DFT results

SevenNet-l3i5 (machine-learned potential) run on Na2Ga2SeTe3 (C2) finished: G_H = 5.31 GPa, VRH Young's modulus = 14.72 GPa, Poisson's ratio (Voigt–Reuss–Hill average) = 0.385, v_L (polycrystal) = 2.647 km s⁻¹, polycrystalline transverse sound velocity = 1.143 km s⁻¹, Debye temperature (elastic) = 119.8 K
DFT-r2SCAN run on Ba5N2S2 (C2/m) (remark: doubtful) finished: average electronic part of the relative permittivity = 5.889, directionally averaged long-wavelength refractive index = 2.427
DFT-r2SCAN run on OsGaIn (I4mm) finished: calculated density = 12.65 g/cm³, mean distance to the closest neighbouring atom = 2.678 angstrom, lattice constant a = 3.286 angstrom, cell length c = 9.113 angstrom, avg. NN distance at the In site (10 neighbors) = 2.874 angstrom
DFT-r2SCAN run on post-perovskite MgGeO3 (Cmcm), under biaxial strain of +1% in the (010) plane finished: total energy per atom referenced to zero strain = 2.724 meV atom⁻¹, direction-averaged in-plane stress σ_ip (positive for tension) = 4.709 GPa
r2SCAN-L run on Na4Be4As3P (I4mm) finished: enthalpy of formation = -0.49 eV atom⁻¹
DFT (LDA) run on HfPt2Se5Te (P3m1), -2.4% biaxial strain in the (0001) plane (remark: doubtful: the gap is so narrow that the bands may be crossed or inverted) finished: computed band-gap energy = 0.12 eV
BLYP run on Cd3Cu2ZnO6 (C2) (remark: doubtful: the run may have ended in a false, metastable or unconverged electronic or spin state) finished: total magnetic moment per atom = 0.00 Bohr magnetons per atom
DFT-r2SCAN run on CsKH2S2 (Pm), under biaxial strain of -2% in the (100) plane (remark: without LO-TO splitting) finished: maximum zone-center phonon frequency (no LO-TO splitting) = 2660 cm-1
DFT-PBEsol run on SrCdO2 (P3121) finished: V/N = 17.6 Å³ per atom
DFT-r2SCAN run on beta-Si3N4, -2% uniaxial deformation along [0001] finished: computed direct gap E_g,dir = 5.495 eV; vs measured: unstrained Si3N4 (cubic spinel, Fd-3m): band gap 4.8 eV (powder, soft X-ray absorption and emission spectroscopy)
DFT-PBEsol run on In5PAsSb3 (Imm2) finished: lowest zone-center optical phonon frequency (negative if imaginary) = 32.41 cm-1, orientation-averaged phonon thermal conductivity at 300 K = 7.148 W/m·K, κ_l,avg (300 K, no isotope scattering) = 7.166 W/m·K
Stillinger-Weber (force field) run on HgCdSe2 (R3m) (remark: without LO-TO splitting) finished: maximum zone-center phonon frequency (no LO-TO splitting) = 254 cm-1